Q: What does SevenNet-l3i5 (machine-learned potential) give for rhombohedral In$_4$AlN$_5$ (space group R3m, rhombohedral)?
A: The incompressibility is 135 GPa.

Q: What does MEAM (force field) give for trigonal MnFe$_2$ (space group P$\bar{3}$m1, trigonal)?
A: The incompressibility is 147 GPa.

Q: What does DFT (PBEsol) give for MgSnAs2 (space group I-42d) (on the lattice of MgGeAs2)?
A: The incompressibility is 79 GPa.

Q: What does DFT (PBE) give for hexagonal TaGeC$_2$ (space group P6$_3$mc, hexagonal)?
A: The incompressibility is 157 GPa.

Task: estimate the DFT (LDA) result for rock-salt ZrN (space group Fm-3m).
Answer: incompressibility 284 GPa
Experiment gives it a bulk modulus of 216 GPa (single crystal, from measured single-crystal elastic constants).

Task: estimate the PET-OMat-S (machine-learned potential) result for monoclinic HfV$_3$C$_4$ (space group C2/m, monoclinic).
Answer: incompressibility 257 GPa

Task: estimate the PET-OMat-S+D3(BJ) (machine-learned potential) result for In4Te2SeS (space group P3m1).
Answer: incompressibility 27 GPa

Q: What does DFT (PBEsol) give for tetragonal Ba$_2$TiZrO$_6$ (space group P4/mmm, tetragonal) (on the lattice of Ba2HfZrO6)?
A: The incompressibility is 128 GPa.

Task: estimate the DFT (LDA) result for tetragonal RbMgScN$_2$ (space group P$\bar{4}$m2, tetragonal).
Answer: incompressibility 55 GPa

Task: estimate the PET-OMat-S (machine-learned potential) result for tetragonal Fe$_2$CoMn (space group P4/mmm, tetragonal).
Answer: incompressibility 196 GPa

Q: What does MACE-MPA-0 (machine-learned potential) give for MgZn5O6 (space group R3)?
A: The incompressibility is 129 GPa.

Task: estimate the SevenNet-0 (machine-learned potential) result for rhombohedral Zr$_3$Ge$_3$N$_8$ (space group R3, rhombohedral).
Answer: incompressibility 144 GPa

Q: What does rVV10 give for orthorhombic stannous sulfide (space group Pnma, orthorhombic)?
A: The incompressibility is 31 GPa.
When it is measured, the bulk modulus is 36.6 GPa (synchrotron powder XRD under pressure).

Task: estimate the DFT (LDA) result for rhombohedral Pb$_2$STe (space group R$\bar{3}$m, rhombohedral).
Answer: incompressibility 56 GPa

Task: estimate the PET-OMAD-S (machine-learned potential) result for chalcopyrite silver aluminum diselenide.
Answer: incompressibility 59 GPa

Q: What does DFT (PBEsol) give for half-Heusler HfNiPb (remark: doubtful)?
A: The incompressibility is 131 GPa.

Q: What does DFT (PBE) give for rock-salt lead monotelluride?
A: The incompressibility is 39 GPa.
In the lab, PbTe (Fm-3m) shows a bulk modulus of 41.3 GPa (cubic, from elastic constants).

Q: What does DFT (r2SCAN) give for Ir (iridium)?
A: The incompressibility is 378 GPa.
In the lab, it shows a bulk modulus of 358 GPa (fcc).

Task: estimate the MACE-MPA-0 (machine-learned potential) result for trigonal Hf$_4$Cr$_2$BN (space group P$\bar{3}$m1, trigonal).
Answer: incompressibility 98 GPa

Task: estimate the rev-vdW-DF2 result for B2 ScPt (space group Pm-3m).
Answer: incompressibility 145 GPa

Task: estimate the MACE-MPA-0 (machine-learned potential) result for orthorhombic Nb2WHfO8 (space group Pmmm, #47) (remark: doubtful: it relaxed to a cell whose proportions differ from the given one's by over 8%).
Answer: incompressibility 190 GPa

Q: What does MACE-MPA-0 (machine-learned potential) give for rhombohedral Ga$_2$Al$_2$PSb$_3$ (space group R3m, rhombohedral)?
A: The incompressibility is 54 GPa.

Task: estimate the PET-OMat-S (machine-learned potential) result for rhombohedral RuCoSi$_4$ (space group R$\bar{3}$m, rhombohedral).
Answer: incompressibility 159 GPa

Task: estimate the DFT (PBEsol) result for cubic PtSe (space group Fm$\bar{3}$m, cubic).
Answer: incompressibility 155 GPa

Q: What does DFT (PBEsol) give for tetragonal Pb$_2$ZrTiO$_6$ (lead zirconate titanate 50/50) (space group P4mm, tetragonal)?
A: The incompressibility is 113 GPa.
Experiment gives PbZr0.5Ti0.5O3 (alloy) a bulk modulus of 76 GPa (ceramic, sample possibly porous).

Task: estimate the Stillinger-Weber (force field) result for monoclinic CdHgSe$_2$ (space group Cm, monoclinic).
Answer: incompressibility 53 GPa

Task: estimate the PET-MAD-S 1.6 (machine-learned potential) result for trigonal Be$_2$Cd$_2$HgSe$_5$ (space group P3m1, trigonal).
Answer: incompressibility 53 GPa

Task: estimate the DFT (PBEsol) result for Ce2YO3 (space group P-3m1).
Answer: incompressibility 163 GPa

Q: What does PBE+D3(BJ) give for hexagonal Al$_2$SeS (space group P$\bar{6}$m2, hexagonal)?
A: The incompressibility is 33 GPa.

Task: estimate the GFN1-xTB (tight binding) result for cubic dititanium carbide.
Answer: incompressibility 208 GPa

Task: estimate the DFT (PBE) result for cubic RbKCa$_2$F$_6$ (space group Fm$\bar{3}$m, cubic).
Answer: incompressibility 48 GPa

Q: What does GFN1-xTB (tight binding) give for rhombohedral SnSi$_4$C$_5$ (space group R3m, rhombohedral)?
A: The incompressibility is 199 GPa.